DFT results

When the Mg-Zn-In compound Mg6ZnIn (space group No. 123) is calculated with DFT-r2SCAN, the intraband plasma frequency is 7.71 eV, the r.m.s. Fermi speed is 11.4 ×10⁵ m/s, the resistivity–mean free path product (ρλ) is 9.71 ×10⁻¹⁶ Ω m², the plasma frequency along the direction where it is lowest is 7.55 eV, the ω_p,max is 7.79 eV and the resistivity–mean free path product along the best axis is 9.46 ×10⁻¹⁶ Ω m².

When Ba2OTe (space group P4/nmm) is calculated with r2SCAN+rVV10, the first-neighbor distance r(Ba–O) is 2.43 Å and the first-neighbor distance r(Ba–Te) is 3.58 Å.

We ran DFT-r2SCAN on CuBr (space group P63/mmc) and found that its linear pressure coefficient of E_g is 27.2 meV/GPa, its calculated volumetric deformation potential of the energy gap is -0.60 eV, its calculated dE_g^dir/d ln V is -0.60 eV and its hydrostatic bulk modulus is 21.9 GPa. In the lab, CuBr (F-43m) shows a bulk modulus of 36.6 GPa (powder, high-pressure neutron diffraction).

When the Ag-Zn compound Ag5Zn7 (space group No. 12) is calculated with DFT-r2SCAN, the R at λ = 450 nm is 71 %, the R at λ = 550 nm is 72 %, the R at λ = 633 nm is 72 % and the R at λ = 650 nm is 74 %.